First-principles data

HSE run on Sr₂ZnGa₃Al₄ in P4̄m2, no. 115 finished: theoretical bandgap energy = 0.0 eV
DD-RSH-CAM run on Ag₂CdGeS₄ in I4̄, no. 82 finished: theoretical bandgap energy = 2.5 eV [measured: Ag2CdGeS4 (Pna21): band gap 2.32 eV (UV/vis/NIR diffuse reflectance)]